Calculated properties

Mg2GeSiN4 (Pc) was studied in GGA-PBE, where its mean atomic volume equals 11.4 Å3/atom.

Within MACE-MPA-0 (machine-learned potential), ordered Sn₀.₂₅Ge₀.₁₂₅Si₀.₆₂₅ (Pm) is found to have a mean atomic volume of 24.1 Å3/atom.

K3ZnHg2Sb3 (R32) was studied in GGA-PBE, where its mean atomic volume equals 35.6 Å3/atom.

Within GGA-PBE, AlBN2 (P3m1) is found to have a mean atomic volume of 8.3 Å3/atom.

Experiment gives SiO2 (P6222) a volume of 13.23 Å³/atom (diffraction). Within PBE+D3, SiO2 (P6222) is found to have a mean atomic volume of 13.8 Å3/atom.

In experiments on ZrO2 (P21/c), the volume is 11.74 Å³/atom (diffraction). ZrO2 (C2/m) was studied in MACE-MPA-0 (machine-learned potential), where its mean atomic volume equals 15.4 Å3/atom.

Within SevenNet-l3i5 (machine-learned potential), TlBiCl4 (Cmmm) is found to have a mean atomic volume of 37.3 Å3/atom.

Within LDA, zinc blende Si₀.₅Ge₀.₅ is found to have a mean atomic volume of 20.6 Å3/atom.